{"formula": "NaO", "sg": "P6_3/mmc", "xc": "r2SCAN+D3(BJ)", "calculated maximum gap around the Fermi energy [eV]": 2.521, "calculated occupied-unoccupied gap [eV]": 2.521}
{"formula": "Cd4SSe3", "sg": "Amm2", "case": "point defect V_Cd[0] (next to 2 S and 2 Se), 32-atom supercell", "xc": "LDA", "calculated maximum gap around the Fermi energy [eV]": 0.597, "calculated occupied-unoccupied gap [eV]": 0.000}
{"formula": "Bi2S3O12", "sg": "C2/c", "case": "point defect As_O (site 1 of 6), substituted fraction x = 1/24", "xc": "HISS", "remark": "doubtful", "calculated maximum gap around the Fermi energy [eV]": 2.873}
{"formula": "Sr3CaIrO6", "sg": "R-3c", "case": "point defect Cl_O, substituted fraction x = 1/24", "xc": "GW (G0W0 from r2SCAN)", "calculated maximum gap around the Fermi energy [eV]": 2.161}
{"formula": "GeS", "sg": "P2_1/m", "case": "point defect Pb_Ge, dopant: Pb, 12.5%", "xc": "HSE06", "calculated maximum gap around the Fermi energy [eV]": 1.026, "calculated occupied-unoccupied gap [eV]": 1.026, "experiment": "undoped GeS (orthorhombic layered, Pnma): band gap 1.69 eV (80 K, optical absorption)"}
{"formula": "HfTi2SiO8", "sg": "P2", "case": "point defect V_O[0] (next to 1 Si and 2 Ti), 24-atom supercell", "xc": "HSE06", "calculated maximum gap around the Fermi energy [eV]": 2.698, "calculated occupied-unoccupied gap [eV]": 0.395, "net μ_spin per cell [μB]": 2, "maximum atom-resolved spin moment [μB]": 1.012}
{"formula": "Sr3BSbO3", "sg": "P6_3/mmc", "case": "point defect Bi_Sb, substituted fraction x = 1/6", "xc": "r2SCAN+rVV10", "calculated maximum gap around the Fermi energy [eV]": 2.514, "calculated occupied-unoccupied gap [eV]": 2.514}
{"formula": "SnSiO3", "sg": "R-3", "case": "point defect Sn_i[0], 30-atom supercell", "xc": "r2SCAN+SOC", "calculated maximum gap around the Fermi energy [eV]": 0.908, "calculated occupied-unoccupied gap [eV]": 0.595}